Computed values

cadmium pyrovanadate (space group C2/m) was studied in DFT-LDA, where its GH equals 28.91 GPa, its Hill Young's modulus EH equals 79.38 GPa, its Voigt-Reuss-Hill Poisson ratio ν_VRH equals 0.373, its longitudinal wave velocity of the polycrystalline aggregate equals 5.368 km/s, its polycrystalline shear wave velocity equals 2.417 km/s and its Debye temperature from elastic wave velocities equals 341.8 K. The (11-20) surface of BiYO3 (space group P3m1) (5.6 Å film) was studied in PET-MAD-S 1.6 (machine-learned potential), where its E_surf equals 0.8 J m-2. The (001) surface of GeSiO4 (space group P-421m) (11.2 Å film) was studied in HSE06@PBE, where its ionization potential (IP) equals 7.8 eV. Ba3PbTi4O12 (space group I4mm) was studied in PBE+U (remark: doubtful), where its hole effective mass (harmonic mean over directions) equals 1.353 m_e. Al_{Si} (site 1 of 2) in ordered Ge0.25Si0.75O2 (space group C2) (1 in every 6 substituted) was studied in r2SCAN meta-GGA, where its total magnetic moment per cell equals 1 μB and its largest on-site spin moment equals 0.166 μB. Within DFT (PBE), SnHf3O8 (space group C2/m) is found to have a mean Hf–neighbor distance (6 nearest neighbors) of 2.098 angstrom. As_{Se} in wurtzite cadmium selenide (1 in every 18 substituted) was studied in r2SCAN meta-GGA (remark: doubtful: it includes the strain energy of another functional's geometry), where its substitution energy E_sub equals 2.3 eV. Within WC, TlSe-type indium monotelluride(100) (thickness t = 12.9 Å) is found to have an electron affinity of 4.7 eV. rhombohedral perovskite LAO(11-20) (thickness t = 5.4 Å) was studied in PBE0, where its electron affinity equals 1.3 eV. ordered GeTe0.75S0.25 (space group R3m) was studied in DFT (PBEsol), where its volume per atom equals 25 Å3/atom. Zr2ScRu3P3 (space group Amm2) was studied in DFT-LDA, where its density of states within about 0.4 eV of the Fermi energy equals 0.513 states/eV per atom and its E_mix (ref. ScRuP and ZrRuP, both P-62m) equals 6.357 meV per atom. Within PBE+D3, Si2GeN4(010) (space group P21/m) (thickness t = 4.5 Å) (remark: doubtful: it includes the strain energy of another functional's geometry) is found to have an E_surf of 2.7 J m-2. Within DFT (PBEsol), Mg4AsBrCl4 (space group Amm2) is found to have an orientationally averaged electronic relative permittivity εr,∞ of 3.645 and a directionally averaged long-wavelength refractive index of 1.909. Within MS2, the (110) surface of zinc-blende GaAs (space group F-43m) (16.3 Å film) is found to have an ionization potential (IP) of 5.1 eV. Experiment gives it an ionisation energy of 5.56 eV (single crystal, (110) face, cleaved surface, photoelectric yield). Sc2AlGaN4 (space group Cm) was studied in DFT-LDA, where its formation energy per atom equals -1.6 eV per atom. Mg2Zn5CdO8 (space group Pm) was studied in DFT (PBEsol), where its electron effective mass equals 0.17 m_e. Se_{As} (site 2 of 2) in In2Ga5P5As2 (space group R3m) (16.7% Se-doped) was studied in DFT (PBE), where its computed largest energy gap near the Fermi level equals 0.243 eV and its computed HOMO-LUMO gap equals 0.000 eV. Within DFT (PBEsol), rutile germania(110) (space group P42/mnm) (thickness t = 9.4 Å) is found to have an E_surf of 1.2 J m-2. The (001) surface of Ta2NbGe4Si2 (space group C222) (6.7 Å film) was studied in DFT (PBEsol), where its density of states within about 0.2 eV of the Fermi energy equals 1.000 states/eV per atom. Within DFT (PBEsol), a neutral H interstitial in Pt3NiAl4 (space group R3) (32-atom cell) is found to have a maximum displacement of a host atom from its unrelaxed position of 0.161 angstrom. Ta2WSi6(001) (space group C222) (thickness t = 6.6 Å) was studied in DFT (PBEsol) (remark: doubtful: it includes the strain energy of another functional's geometry), where its E_surf equals 2.6 J m-2. Within vdW-DF, Ag2CuSn (space group Pmn21) (remark: doubtful: it includes the strain energy of another functional's geometry) is found to have a formation energy per atom of 0.2 eV per atom. P_{Se} in a sheet of BiSbSeTe2 (1 in every 4 substituted) was studied in DFT (PBE), where its workfunction equals 5.1 eV. Neutral Vac_{Na} (site 2 of 2) in Na2PS3 (space group C2/m) (relative to the pure elements, supercell of 36 atoms) was studied in DFT (PBE) (remark: doubtful: it includes the strain energy of another functional's geometry), where its ΔEf equals 3.0 eV. Neutral W_{Mo} in WMoSe2Te2 (space group P3m1) (relative to the pure elements, supercell of 24 atoms) was studied in PET-OMAD-S (machine-learned potential) (remark: doubtful: it includes the strain energy of another functional's geometry), where its ΔEf equals 0.5 eV. AgAsO2 (space group C2) was studied in WC, where its computed minimum direct band gap equals 2.508 eV. Al2CTe(11-20) (space group R3m) (thickness t = 9.0 Å) was studied in DFT (PBE), where its electron affinity equals 4.0 eV. An atomically thin sheet of Si2Ge2H (outermost H replaced by Br) was studied in r2SCAN meta-GGA, where its mean nearest-neighbor separation equals 2.353 angstrom, its thickness t measured between outermost atomic centres equals 15.03 angstrom and its distance from a substituent to the closest unsubstituted atom of the slab equals 2.311 angstrom. Within DFT (PBEsol), indium(III) sulfide (space group R-3c) is found to have a lattice constant a of 6.566 angstrom, a c lattice constant of 17.58 angstrom, a mass density of 4.947 g/cm³, a mean nearest-neighbor separation of 2.554 angstrom and a shortest interatomic distance d_min of 2.554 angstrom. Measurements on it find a = 6.561, c = 17.57 Å (diffraction). Measurements on In2S3 (β, I41/amd) find a density of 4.63 g/cm³ (300 K). Within WC, HfCoNiSi2(100) (space group I-4m2) (thickness t = 7.4 Å) is found to have a density of states within about 0.2 eV of the Fermi energy of 0.750 states/eV per atom. A (0001) thin film of silica (~13 Å thick, outermost O replaced by S) was studied in DFT (PBEsol), where its electron affinity equals 4.2 eV. K3Na2Cl5 (space group Immm) was studied in DFT (PBEsol), where its volume per atom equals 27 Å3/atom.